Calculated properties

DFT (PBE) gives TiWNi₄ (space group No. 12) (-2% (010) biaxial strain) a DOS within ~0.2 eV of EF of 0.641 states/eV per atom, a ΔE vs. the undeformed cell of 8.625 meV per atom and an average in-plane stress (tensile positive) of -4.941 GPa. r2SCAN meta-GGA predicts that MnBi (space group P63/mmc) has a DOS within ~0.2 eV of EF of 0.388 states/eV per atom, an average vF of 5.911 10⁵ m/s, a spin polarisation in the vicinity of the Fermi level of -2.11 % and a largest local magnetic moment (spin contribution) of 3.786 μ_B. As measured, it has an ordered moment of 3.5 μB (single crystal, for Mn, 300 K, single-crystal neutron diffraction). r2SCAN+rVV10 predicts that FeCo₃PdNi₃ (space group No. 115) (+2.4% [001] uniaxial strain) has a DOS within ~0.2 eV of EF of 0.943 states/eV per atom, a spin polarisation in the vicinity of the Fermi level of -70.58 % and a largest local magnetic moment (spin contribution) of 2.899 μ_B. DFT (PBE) gives SiSn (space group No. 8) (-3% strain along the [010] axis, no transverse cell relaxation) a DOS within ~0.2 eV of EF of 0.095 states/eV per atom. DFT-LDA predicts that ZrIr₄Ga (space group No. 216) has a DOS within ~0.2 eV of EF of 0.969 states/eV per atom. GFN1-xTB (tight binding) gives titanium disulfide (space group No. 164) (-1.5% (0001) biaxial strain) (remark: doubtful: it relaxed to a cell whose proportions differ from the given one's by over 8%) a DOS within ~0.2 eV of EF of 0.306 states/eV per atom, an average vF of 1.039 10⁵ m/s, a ΔE vs. the undeformed cell of 2.647 meV per atom and an average in-plane stress (tensile positive) of -1.967 GPa. DFT-LDA predicts that AsTe (space group No. 225) (+1% (001) biaxial strain) has a DOS within ~0.2 eV of EF of 0.520 states/eV per atom, an average vF of 15.03 10⁵ m/s, a ΔE vs. the undeformed cell of 2.477 meV per atom and an average in-plane stress (tensile positive) of 1.708 GPa. DFT (PBEsol) predicts that Si2CGe (space group Pm) (at 4.5 GPa) has a DOS within ~0.2 eV of EF of 0.081 states/eV per atom. rev-vdW-DF2 gives B₂NSb (space group No. 12) (remark: doubtful: the cells may differ in a second way, such as a distortion that only some of them made, so their differences needn't come from the stated change) a DOS within ~0.2 eV of EF of 0.079 states/eV per atom. DFT (PBE) predicts that PdNi₃Ge₄ (space group No. 6) (-1% [100] uniaxial strain) has a DOS within ~0.2 eV of EF of 0.323 states/eV per atom. DFT-LDA predicts that WPtSe₄ (space group No. 10) has a DOS within ~0.2 eV of EF of 0.517 states/eV per atom. DFT-LDA gives WIr (space group No. 123) a DOS within ~0.2 eV of EF of 0.451 states/eV per atom and an average vF of 7.745 10⁵ m/s. PBE+D3(BJ) predicts that Ga₄As₃Bi (space group No. 25) (+0.75% (001) biaxial strain) has a DOS within ~0.2 eV of EF of 0.014 states/eV per atom. WC gives VPd₃ (space group No. 139) a DOS within ~0.2 eV of EF of 0.982 states/eV per atom, a spin polarisation in the vicinity of the Fermi level of 66.58 % and a largest local magnetic moment (spin contribution) of 0.983 μ_B. PBE+D3(BJ) predicts that Fe₄STe₃ (space group No. 107) (at 12 gigapascals) has a DOS within ~0.2 eV of EF of 0.657 states/eV per atom, a spin polarisation in the vicinity of the Fermi level of -1.51 % and a largest local magnetic moment (spin contribution) of 1.811 μ_B. PBE+D3 gives CeAgSn (space group No. 186) (remark: doubtful) a DOS within ~0.2 eV of EF of 2.434 states/eV per atom and a spin polarisation in the vicinity of the Fermi level of 93.19 %. DFT (PBEsol) gives Hf2ZrNb2N5 (space group R3m) a DOS within ~0.2 eV of EF of 0.334 states/eV per atom. DFT (PBEsol) predicts that ZnSe (space group P63/mmc) has a DOS within ~0.2 eV of EF of 0.158 states/eV per atom and an average vF of 3.563 10⁵ m/s. DFT (PBEsol) gives Ce2InO2 (space group I4/mmm) (remark: doubtful) a DOS within ~0.2 eV of EF of 1.492 states/eV per atom. RPBE gives SiGe (space group No. 119) a DOS within ~0.2 eV of EF of 0.364 states/eV per atom and an average vF of 13.20 10⁵ m/s. PW91 gives TaNbC2 (space group R-3m) (+0.75% uniaxial strain along [0001]) a DOS within ~0.2 eV of EF of 0.338 states/eV per atom and an average vF of 7.463 10⁵ m/s. DFT (PBE) gives Au₃CuSn₄ (space group No. 12) a DOS within ~0.2 eV of EF of 0.345 states/eV per atom. AM05 predicts that Be (space group P63/mmc) (+0.8% biaxial strain in the (0001) plane) has a DOS within ~0.2 eV of EF of 0.067 states/eV per atom, a ΔE vs. the undeformed cell of 1.117 meV per atom and an average in-plane stress (tensile positive) of 2.959 GPa. DFT-LDA predicts that Au5Ag2 (space group R-3m) (+1.5% biaxial strain in the (0001) plane) has a DOS within ~0.2 eV of EF of 0.294 states/eV per atom.